Calculated properties

Sr3Al2As4 [C2/m]; PET-OMAD-S (machine-learned potential); volume: 25.8 Å³/atom
ZnFe2Y3 [P4/mmm]; HSE06 (remark: doubtful); volume: 23.0 Å³/atom
PtCoBaP2 [I-4m2]; HSE06; volume: 20.0 Å³/atom
ScSb3Se4S2 [Pm]; vdW-DF-cx; volume: 25.1 Å³/atom
CdBa2B2O6 [C2/m]; PET-OMat-S (machine-learned potential); volume: 14.3 Å³/atom
InTi3 [Fmmm]; vdW-DF3-opt1; volume: 17.5 Å³/atom
Pb3HgTe4 [P4/mmm]; GGA-PBEsol; volume: 31.9 Å³/atom
GaNb5 [P2/m]; HISS; volume: 17.3 Å³/atom
Al2CaO4 [Fd-3m]; GGA-PBEsol; volume: 10.8 Å³/atom; vs experiment: Al2CaO4 (P21/c): volume = 12.76 Å³/atom (diffraction)
GaNaH4 [Cmcm]; GAM; volume: 14.2 Å³/atom; vs experiment: volume = 13.32 Å³/atom (diffraction)
TaF4 [I4/mmm], -3% biaxial strain in the (001) plane; r²SCAN+D3(BJ); volume: 12.2 Å³/atom
Al3P2As [P3m1], +1.5% biaxial strain in the (0001) plane; r²SCAN; volume: 21.7 Å³/atom
V2Ni2PtPd [Pmm2]; r²SCAN; volume: 12.8 Å³/atom
Ta3Se [Pm-3n]; r²SCAN+SOC; volume: 17.2 Å³/atom
TiNiCuAl [F-43m], -0.5% biaxial strain in the (001) plane; optB86b-vdW; volume: 12.9 Å³/atom
HgZn3S4 [Cm]; GGA-PBEsol; volume: 20.6 Å³/atom
Nb2SiC [P63/mmc]; GGA-PBEsol; volume: 13.6 Å³/atom
ordered InP0.4As0.6 [C2]; r²SCAN; volume: 27.4 Å³/atom
Ga2Sb [P63/mmc]; r²SCAN; volume: 22.0 Å³/atom
GaPd2Y [P63/mmc], at 9 GPa; CHGNet 0.3.0 (machine-learned potential); volume: 17.6 Å³/atom
SnMg6O8 [Fm-3m]; r²SCAN+rVV10; volume: 10.3 Å³/atom
CuAlCl4 [I-4]; r²SCAN+D3(BJ)+SOC; volume: 23.5 Å³/atom; vs experiment: CuAlCl4 (Pna21): volume = 25.06 Å³/atom (293 K, diffraction)
ordered YIn1.5Al1.5 [Pmmm]; LDA; volume: 20.6 Å³/atom
Pt2Si [I4/mmm]; r²SCAN; volume: 14.5 Å³/atom; vs experiment: volume = 15.49 Å³/atom (diffraction)